cubic Zr₃MnO (Pm-3m, no. 221), -1% uniaxial strain parallel to [110] / r²SCAN+rVV10 / magnetization M 0.56 μ_B/atom
rhombohedral ZrS₂ (R-3m, no. 166), biaxially strained by +3% in the (0001) plane, cell otherwise fixed / rev-vdW-DF2 / calculated band gap 0.84 eV [measured: unstrained ZrS2 (1T octahedral layered, P-3m1): band gap 1.68 eV]
rhombohedral MgCN₂ (R-3m, no. 166), +2% uniaxial strain parallel to [0001] / GGA-PBEsol / calculated band gap 3.45 eV
BaZrO3 (R-3) / DD-r²SCANH / calculated lowest direct bandgap 7.041 eV [measured: BaZrO3 (cubic perovskite, Pm-3m): smallest direct gap 5.3 eV (Γ-Γ)]
Sr2P2O2S3 (C2/m) / optB86b-vdW (remark: doubtful: it includes the strain energy of another functional's geometry) / formation energy from the elements -1.67 eV/atom
rhombohedral ZnAlAsS (R3m, no. 160), +2% equibiaxial strain in (10-10) / GGA-PBEsol (remark: doubtful) / static dielectric constant κ 11.1
cubic YMgLaAg (F-43m, no. 216) / GGA-PBEsol / lowest optical phonon frequency at Γ (imaginary shown as negative) 65.07 1/cm
monoclinic In₂Al₂NP₃ (C2, no. 5) / HSE06 hybrid DFT / formation energy from the elements -0.49 eV/atom
monoclinic BaAs₂Sb (C2/m, no. 12) / MACE-MPA-0 (machine-learned potential) / polycrystalline shear modulus in the Voigt-Reuss-Hill approximation 10.68 GPa / Young's modulus (Voigt–Reuss–Hill average) 28.86 GPa / Poisson's ratio (Voigt–Reuss–Hill average) 0.351 / isotropic aggregate VP 2.932 km/s / transverse sound velocity vt of the polycrystalline aggregate 1.404 km/s / elastic Debye temperature θD 149.1 K
hexagonal Hf₂SiN (P6₃/mmc, no. 194) / BEEF-vdW (remark: without LO-TO splitting) / highest phonon wavenumber at q = 0 (without LO–TO splitting) 513 1/cm
Sr3YAl8 (P3m1) / r2SCAN meta-GGA / formation energy from the elements -0.32 eV/atom
tetragonal MgCo₂Al₃ (P4/mmm, no. 123) / HSE06 hybrid DFT (remark: doubtful: it includes the strain energy of another functional's geometry) / formation energy from the elements -0.25 eV/atom
MnO (P42/mmc) / SevenNet-0 (machine-learned potential) (remark: not the ground state) / lowest optical phonon frequency at Γ (imaginary shown as negative) 92.52 1/cm
monoclinic Cs₂HgBr₃Cl (Cm, no. 8) / RS-DDH / calculated lowest direct bandgap 4.754 eV
orthorhombic Rh₅Sn (Cmmm, no. 65) / DFT-LDA / atomic volume 14.1 Å^3/atom
rhombohedral In₄P₃As (R-3m, no. 166) / SCAN+rVV10 / average DOS within approximately ±0.2 eV of the Fermi level 0.464 states/eV per atom